iron (Fm3̄m) | PBEsol (remark: doubtful) | average DOS within approximately ±0.2 eV of the Fermi level 1.629 states/eV per atom | avg. Fermi velocity vF 3.750 10⁵ m/s | direction-averaged Drude plasma frequency 8.527 eV | orientationally averaged ρλ figure of merit 3.068 10⁻¹⁶ Ω m² [experiment: Fe (Im-3m): plasma energy = 4.09 eV (Drude fit by eye to infrared optical constants)]
InGaAl2P4 (P3m1) | r2SCAN | minimum optical phonon frequency ω_min at the Γ point (imaginary modes negative) 57.54 1/cm
O₆Pb₂SnZr (R3m), biaxial ε∥ = -0.8%, (0001) plane | PBE0@PBE (remark: doubtful: the step to a band edge, which was taken from another method's bands, may not hold here) | computed energy gap 5.09 eV
Hg₄S₂SeTe (P3m1), P3m1 ordering, 10% unlike pairs | PBEsol | volume per atom 28.6 Å³ per atom
AlLaO₆Sc₂ (R3), under 12 GPa | MACE-MPA-0 (machine-learned potential) | volume per atom 11.4 Å³ per atom
wurtzite gallium arsenide (P6₃mc), under 2 GPa | r2SCAN (remark: without LO-TO splitting) | maximum zone-center phonon frequency (no LO-TO splitting) 280 1/cm [experiment: GaAs (P63mc): highest zone-centre phonon = 267 cm⁻¹ (nanostructure, Raman scattering at room temperature)]
AuCu3-type Ga₃Lu | r2SCAN | minimum optical phonon frequency ω_min at the Γ point (imaginary modes negative) 95.59 1/cm
hcp nickel, AFM, alternating (112̄0) planes | PBEsol (remark: doubtful: it includes the strain energy of another functional's geometry) | E − E(FM start) 55.97 meV per Ni atom
WMoTe4 (P21/m), +0.8% biaxial strain in the (001) plane | PBE+D3(BJ) | average DOS within approximately ±0.4 eV of the Fermi level 0.337 states/eV per atom | strain energy Es 1.571 meV atom⁻¹ | average in-plane stress (σxx + σyy)/2 (tensile > 0) 1.289 GPa
In4Ga2P3As3 (Cm), -1% uniaxial strain along [001] | r2SCAN | computed energy gap 0.69 eV
Ba₂Hf₃O₉Pb (P4/mmm) | SevenNet-0 (machine-learned potential) | C44 79.69 GPa | Poisson's ratio (Hill) 0.267 | isotropic aggregate VP 5.704 km s⁻¹ | transverse elastic wave velocity in the polycrystal 3.217 km s⁻¹ | Debye temperature (elastic) 435.2 K
LiPSe₂ (C2/m) | LDA (remark: doubtful: the gap is so narrow that the bands may be crossed or inverted) | computed energy gap 0.06 eV
Cl₂CuH₄O₄Pb₂ (P4mm), biaxial ε∥ = +1%, (001) plane | PBEsol | a 5.881 Å | c 5.423 Å | crystallographic density Dx 5.461 g/cm³ | mean nearest-neighbour distance 1.506 Å | smallest first-neighbour distance of chlorine 2.259 Å | distance from Cl to its farthest first-shell neighbor 2.513 Å [experiment: unstrained Cl2CuH4O4Pb2 (diaboleite, P4mm): a = 5.869, c = 5.495 Å (X-ray powder diffraction), density = 5.42 g/cm³ (single crystal, microbalance)]
gallium nitride | LDA | computed energy gap 1.96 eV [experiment: band gap = 3.4 eV (wurtzite, at Γ)]
beta-silicon nitride (P6₃/m), shear strain of +2.25% between the [0001] and [112̄0] directions | PET-OMAD-S (machine-learned potential) | strain energy Es 1.450 meV atom⁻¹ | shear stress 2.079 GPa
C₅Si₄Ti (Imm2) | PET-MAD-S 1.6 (machine-learned potential) | K0 208 GPa